Simulation summary

[DFT (PBE)] scheelite-type strontium molybdate, +2% strain applied along the [001] axis: volume = 15.4 Å³/atom [observed: unstrained SrMoO4 (I41/a): volume 14.59 Å³/atom (diffraction)]
[MACE-MPA-0 (machine-learned potential)] half-Heusler titanium cobalt antimonide, under 2 GPa pressure: volume = 16.8 Å³/atom
[PET-OMat-S (machine-learned potential)] Li2TaNbO6 (space group R3), -2.25% biaxial strain in the (11-20) plane: volume = 10.6 Å³/atom
[DFT (r2SCAN)] Ba2TiZrO6 (space group P4/mmm): volume = 13.8 Å³/atom
[DFT (PBE)] antifluorite magnesium plumbide, +3% strain applied along the [001] axis: volume = 27.9 Å³/atom [observed: unstrained Mg2Pb (Fm-3m): volume 26.38 Å³/atom (293 K, diffraction)]
[DFT (PBEsol)] rutile hafnia (space group P42/mnm), +3% strain applied along the [110] axis: volume = 12.6 Å³/atom [observed: unstrained HfO2 (P21/c): volume 11.53 Å³/atom (diffraction)]
[DFT (PBE)] InSb2AlN4 (space group P3m1): volume = 16.2 Å³/atom
[MACE-MPA-0 (machine-learned potential)] Mn2PAs (space group Pmn21), ε_biax = +3% in the (001) plane: volume = 13.5 Å³/atom
[DFT (PBEsol)] Pt3Ni3GeSi2 (space group I-4m2), -0.75% biaxial strain in the (001) plane: volume = 14.1 Å³/atom
[DFT (LDA)] Ca2TaHfO6 (space group P4/mmm), under 2.5 GPa pressure: volume = 12.6 Å³/atom
[PW91] SnZrTi2O8 (space group Pmm2): volume = 11.0 Å³/atom
[DFT (PBE)] VNbCN (space group R3m): volume = 10.1 Å³/atom
[CHGNet 0.3.0 (machine-learned potential)] Hf3ZrO8 (space group P-42m): volume = 11.4 Å³/atom
[PET-OMat-S (machine-learned potential)] HfMoCN (space group Pm), ε_biax = +1.5% in the (001) plane: volume = 12.1 Å³/atom
[MEAM (force field)] MnCoNi6 (space group C2/m), ε_biax = +0.5% in the (001) plane: volume = 11.2 Å³/atom
[DFT (PBEsol)] CdSi2 (space group R-3m): volume = 19.6 Å³/atom
[PBE+D3(BJ)] HfSnSe4 (space group P-3m1): volume = 25.0 Å³/atom
[SevenNet-0 (machine-learned potential)] CSiGe (space group Cm) (remark: doubtful: it relaxed to a cell whose proportions differ from the given one's by over 8%): volume = 14.3 Å³/atom
[DFT (PBE)] stannite Cu2HgSiTe4: volume = 28.8 Å³/atom
[SevenNet-l3i5 (machine-learned potential)] InGaAlP3 (space group P3m1): volume = 22.5 Å³/atom
[PBE+D3(BJ)] CdI2-type hafnium disulfide: volume = 21.5 Å³/atom
[DFT (PBE)] BiRuTi2O6 (space group R3): volume = 11.7 Å³/atom
[DFT (PBE)] monoclinic tungsten diphosphide: volume = 14.8 Å³/atom [observed: volume 14.60 Å³/atom (diffraction)]
[DFT (r2SCAN)] RbCsCuBr4 (space group I-4m2): volume = 39.2 Å³/atom
[PBE+U] LiNdNi6O8 (space group Pmm2): volume = 11.4 Å³/atom
[DFT (LDA)] CsCl-type nickel monoaluminide, under 10 GPa pressure: volume = 10.9 Å³/atom [observed: NiAl (Pm-3m) at ambient pressure: volume 11.96 Å³/atom (diffraction)]
[DFT (PBEsol)] FeNiO2 (space group P4/mmm): volume = 9.3 Å³/atom
[PBE+D3(BJ)] Al5PAs3Sb (space group Cm): volume = 23.5 Å³/atom
[DFT (r2SCAN)] YSc2In2N5 (space group R3m): volume = 12.5 Å³/atom
[rev-vdW-DF2] KSn2AsBr2 (space group P-6m2): volume = 30.9 Å³/atom
[DFT (PBE)] In3PAsSb (space group Cm): volume = 30.9 Å³/atom
[MACE-MPA-0 (machine-learned potential)] Pt4GeSi3 (space group Pm): volume = 15.6 Å³/atom